Calculated properties

When Hg2CuTi-type Ti₂CoSi is calculated with TASK, the largest atomic spin magnetic moment is 1.682 Bohr magnetons.

We ran r²SCAN+rVV10 on monoclinic rubidium rhodium oxide Rb₄RhO₄ (C2/m) and found that its largest atomic spin magnetic moment is 1.463 Bohr magnetons.

We ran r²SCAN+rVV10 on trigonal potassium scandium manganese chloride KScMnCl₆ (P312) and found that its largest atomic spin magnetic moment is 4.558 Bohr magnetons.

We ran LC-ωPBE on monoclinic nickel(II) metaphosphate (C2/m) (keeping the NiV₂O₆ lattice) and found that its largest atomic spin magnetic moment is 1.768 Bohr magnetons.

We ran r²SCAN+D3(BJ) on orthorhombic Rb₂VCl₃F (Immm) (uniaxial ε_[001] = +2.4%, ε⊥ = 0) (remark: not the ground state) and found that its largest atomic spin magnetic moment is 2.401 Bohr magnetons, its total energy per atom referenced to zero strain is 2.409 meV atom⁻¹ and its uniaxial stress (tension positive) is 1.218 GPa.

When CsNaMoCl6 (P312) is calculated with DFT-r2SCAN, the largest atomic spin magnetic moment is 1.520 Bohr magnetons.

When rhombohedral francium osmium fluoride FrOsF₆ (R3̄m) (+2% equibiaxial strain in (101̄0), other strain components zero) is calculated with r²SCANh, the largest atomic spin magnetic moment is 1.710 Bohr magnetons, the total energy per atom referenced to zero strain is 1.558 meV atom⁻¹ and the direction-averaged in-plane stress σip (positive for tension) is 0.584 GPa.

When orthorhombic Fe₂Zn₂OSe₃ (C222) is calculated with HISS, the largest atomic spin magnetic moment is 3.590 Bohr magnetons.

When tetragonal gadolinium orthovanadate (P4/nbm) (ε_[110] = -1%, uniaxial) is calculated with optB86b-vdW+U+SOC, the largest atomic spin magnetic moment is 6.801 Bohr magnetons and the magnitude of the largest atomic orbital magnetic moment is 0.007 Bohr magnetons.

We ran PBEsol+SOC on MnNbAl (P63/mmc) and found that its largest atomic spin magnetic moment is 2.683 Bohr magnetons and its magnitude of the largest atomic orbital magnetic moment is 0.034 Bohr magnetons.

When cubic Ba₂MnTeO₆ (Fm3̄m) is calculated with DFT (LDA) (remark: not the ground state), the largest atomic spin magnetic moment is 4.309 Bohr magnetons. As measured, it has an ordered moment of 4.34 μB (for Mn, 2.1 K, neutron powder diffraction).

We ran AM05 on tetragonal Cs₂MoOBr₅ (I4mm) (biaxially strained by +1.5% in the (001) plane) and found that its largest atomic spin magnetic moment is 0.834 Bohr magnetons, its total energy per atom referenced to zero strain is 0.566 meV atom⁻¹ and its direction-averaged in-plane stress σip (positive for tension) is 0.163 GPa.

When α-O (C2/m) is calculated with HSE06+D3(BJ), the largest atomic spin magnetic moment is 0.830 Bohr magnetons.

We ran HISS on La3MoO6 (R-3) (remark: not the ground state) and found that its largest atomic spin magnetic moment is 2.096 Bohr magnetons.

We ran DFT-HSE06 on Nd2AuZnSi2 (P-6m2) (at 2 GPa) (remark: doubtful: the run may have ended in a false, metastable or unconverged electronic or spin state) and found that its largest atomic spin magnetic moment is 3.538 Bohr magnetons.

When monoclinic CoFCl (P2₁/m) is calculated with BEEF-vdW, the largest atomic spin magnetic moment is 2.625 Bohr magnetons.